formula, symmetry, method, remark, result, experiment
marcasite-type RuAs2, Pnnm, rSCAN, -, volume 16.9 Å³/atom, volume 16.61 Å³/atom (diffraction)
L12 LaSn3, Pm-3m, PBEsol, -, density of states within about 0.4 eV of the Fermi level 0.557 states/eV per atom; shear modulus (Hill average) 32.80 GPa; Young's modulus (Hill average) 83.99 GPa; elastic constant C11 93.90 GPa; elastic constant C12 48.57 GPa; elastic constant C44 42.03 GPa, "Young's modulus 64 GPa (nanoindentation), C11 70.5 GPa (295 K, inelastic neutron scattering), C12 42 GPa (295 K, inelastic neutron scattering), C44 33.5 GPa (295 K, inelastic neutron scattering)"
antifluorite Na2Se, Fm-3m, PBEsol, without LO-TO splitting, highest zone-center phonon frequency 179 cm-1, -
CsCl-type RuSi, -, optB88-vdW, doubtful, density of states within about 0.2 eV of the Fermi level 0.123 states/eV per atom, -